Simulation summary

MACE-MPA-0 (machine-learned potential) predicts that BaTeO₄ (barium tellurate) [F-43m, no. 216] has a volume of 21.8 Å³/atom. Measurements on BaTeO4 (P21/c) find a volume of 16.71 Å³/atom (295 K, diffraction).
MACE-MPA-0 (machine-learned potential) gives In₆PAs₅ [P3m1, no. 156] a volume of 29.2 Å³/atom.
PBEsol predicts that Mn₃Ru₃In₂C₂ [P4mm, no. 99] (+1.2% shear strain between [001] and [110]) has a mean distance to the nearest neighbour of 2.132 Å, a shortest distance from Ru to its first shell of neighbours of 1.976 Å and a longest distance from Ru to its first shell of neighbours of 2.087 Å.
PBE+D3(BJ) predicts that Ti3Se4Te2 [P-3m1] (on the lattice of Hf3Se4Te2) (remark: doubtful) has a density of states within about 0.2 eV of the Fermi level of 0.397 states/eV per atom.